Q: What does HSE06 give for ZnIrBa<sub>2</sub>O<sub>6</sub> (Fm-3m) (-2% equibiaxial strain in (001)) (remark: not the ground state)?
A: The largest spin moment on one atom is 1.392 μB, the energy relative to the unstrained cell is 6.392 meV/atom and the mean in-plane stress, positive in tension is -4.089 GPa.

Q: What does PBEsol give for Pt<sub>3</sub>W (Pm-3m) (lattice fixed to that of WNi<sub>3</sub>)?
A: The density of states within about 0.2 eV of the Fermi level is 1.054 states/eV per atom and the mean Fermi velocity is 4.250 10⁵ m/s.

Task: estimate the r²SCAN result for InTl<sub>3</sub>Ba<sub>4</sub>As<sub>4</sub> (Cm).
Answer: mean distance from the As site to its 7 nearest neighbours 3.179 Å

Task: estimate the HSE06 result for AlIn<sub>2</sub>Zr (I-4m2).
Answer: theoretical band gap 0.00 eV

Task: estimate the r²SCAN result for BiCuBaSe<sub>3</sub> (P2<sub>1</sub>/m) (remark: doubtful).
Answer: hole mass (harmonic mean over directions) 1.380 m_e

Q: What does PBEsol+DMFT give for PdPtHfZn (F-43m)?
A: The largest lasting moment of a d shell in the paramagnet is 0.000 μB, the largest instantaneous moment of a d shell is 0.736 μB and the mass enhancement of the quasiparticles is 1.006.

Task: estimate the MGGAC result for CsAg2CeCl6 (R3) (on the lattice of CsNa2CeCl6).
Answer: net magnetic moment 0.10 μB per atom

Task: estimate the optB88-vdW result for ordered In<sub>0.25</sub>Al<sub>0.75</sub>Se (P6<sub>3</sub>mc) (at a pressure of 3 GPa).
Answer: theoretical smallest direct gap 1.656 eV

Q: What does HISS give for La2InFeO6 (R-3) (remark: not the ground state; doubtful)?
A: The mean electron effective mass is 1.70 electron masses.

Task: estimate the SOGGA11 result for ScGaF6 (Fm-3m).
Answer: theoretical smallest direct gap 6.036 eV

Q: What does N12 give for ordered Cs<sub>0.5</sub>Rb<sub>0.5</sub>GeF<sub>3</sub> (Pm) (remark: doubtful)?
A: The mean electron effective mass is 2.92 electron masses.

Task: estimate the PET-MAD-S 1.6 (machine-learned potential) result for ordered Na<sub>0.5</sub>Li<sub>1.5</sub>SrTe<sub>2</sub> (Cm).
Answer: shear modulus (Hill average) 17.41 GPa, Young's modulus (Hill average) 43.76 GPa, Poisson's ratio (Hill average) 0.257, longitudinal speed of sound in a polycrystal 3.642 km/s, transverse speed of sound in a polycrystal 2.083 km/s and elastic Debye temperature 221.3 K

Task: estimate the HSE06 result for γ''-NbNi3 (I4/mmm).
Answer: volume 11.9 Å³ per atom
Experimentally, NbNi3 (I4/mmm) has a volume of 12.14 Å³/atom (diffraction).

Q: What does r²SCAN give for Sr<sub>3</sub>Ba<sub>3</sub>P<sub>3</sub>ICl<sub>2</sub> (Cm) (-3.6% equibiaxial strain in (001))?
A: The volume is 33.2 Å³ per atom.

Q: What does HSE06 give for PtGeTe (Pmn21)?
A: The volume is 21.3 Å³ per atom.

Task: estimate the PBEsol result for ordered Mg<sub>0.2</sub>Cd<sub>0.6</sub>Hg<sub>0.2</sub>Te (R3m).
Answer: theoretical smallest direct gap 0.343 eV

Q: What does PBEsol give for InZnMoF<sub>6</sub> (P312) (remark: without LO-TO splitting)?
A: The highest zone-center phonon frequency is 484 cm⁻¹.

Task: estimate the WC result for ZnPtHfMg (F-43m) (at a pressure of 15 GPa).
Answer: lowest optical phonon at the zone centre (negative if imaginary) 126.4 cm⁻¹

Task: estimate the r²SCAN result for InNb<sub>4</sub>C<sub>2</sub>Se (P-6m2).
Answer: density of states within about 0.2 eV of the Fermi level 0.397 states/eV per atom

Q: What does HSE06 give for RhWZr<sub>2</sub> (P4/mmm)?
A: The elastic constant C13 is 119.2 GPa, the elastic constant C33 is 287.1 GPa, the elastic constant C44 is 62.40 GPa, the Poisson's ratio (Hill average) is 0.362, the longitudinal speed of sound in a polycrystal is 4.832 km/s and the transverse speed of sound in a polycrystal is 2.249 km/s.

Task: estimate the PET-OMat-S (machine-learned potential) result for ordered In<sub>0.25</sub>Ga<sub>0.75</sub>P<sub>0.75</sub>As<sub>0.25</sub> (R3m).
Answer: formation energy -0.31 eV per atom

Q: What does PBEsol give for BiTl<sub>3</sub>Te<sub>4</sub> (I4/mmm)?
A: The density of states within about 0.2 eV of the Fermi level is 0.510 states/eV per atom, the shear modulus (Hill average) is 12.14 GPa, the Young's modulus (Hill average) is 33.11 GPa, the elastic constant C11 is 77.77 GPa, the elastic constant C12 is 31.07 GPa and the elastic constant C13 is 23.06 GPa.

Q: What does WC give for ordered Zr<sub>0.5</sub>Ti<sub>0.5</sub> (P-3m1) (4/4 superlattice)?
A: The density of states within about 0.4 eV of the Fermi level is 1.337 states/eV per atom.

Task: estimate the evGW0@PBEsol result for SrNa<sub>2</sub>GeCl<sub>6</sub> (R3) (lattice fixed to that of Ag<sub>2</sub>SrGeCl<sub>6</sub>).
Answer: theoretical smallest direct gap 6.245 eV